First-principles data

Compound	Space group	Case	Method	Calculated energy band gap [eV]	experimental value
ZnAl4Sb4S	R3m, rhombohedral	-	HSE	1.08	-
BaGe7P12	R-3, rhombohedral	+2% equibiaxial strain in (0001)	HSE	1.57	unstrained BaGe7P12 (R-3): band gap = 1.6 eV (powder, diffuse reflectance)
GePb11	P31m	-	HSE	0.00	-
Mg4Zn3O7	R-3m, rhombohedral	R-3m-ordered, unlike-pair fraction 43%	LAK	3.82	-
orthorhombic antiperovskite Ca3SiO	Pnma, orthorhombic	external pressure of 4.5 GPa	GW (G0W0 from HSE06)	0.79	Ca3SiO (Pnma) at ambient pressure: band gap = 0.87 eV (powder, diffuse reflectance)
HfTi2Se6	C2/m	-	HSE	0.54	-
RbAu2PSe4	I222, orthorhombic	+1.5% equibiaxial strain in (001)	DD-r²SCANH+SOC	2.70	-
PtAl3	P63/mmc, hexagonal	-	HSE	0.00	-
ordered In0.5Ga0.5As	P3m1, trigonal	+2.4% equibiaxial strain in (10-10)	OFR2	0.00	In0.5Ga0.5As (alloy, F-43m): band gap = 0.72 eV (polycrystal, 300 K, direct, n = 5e16 to 2.5e18 cm-3, photoconductivity)
V2Se3	C2/m, monoclinic	-0.8% axial strain in the [010] direction	vdW-DF-C09	0.00	-
VHf2TaSi4	Pmmm, orthorhombic	-	r²SCAN+rVV10	0.00	-
Sc2S	P-3m1, trigonal	-	r²SCAN+rVV10	0.00	-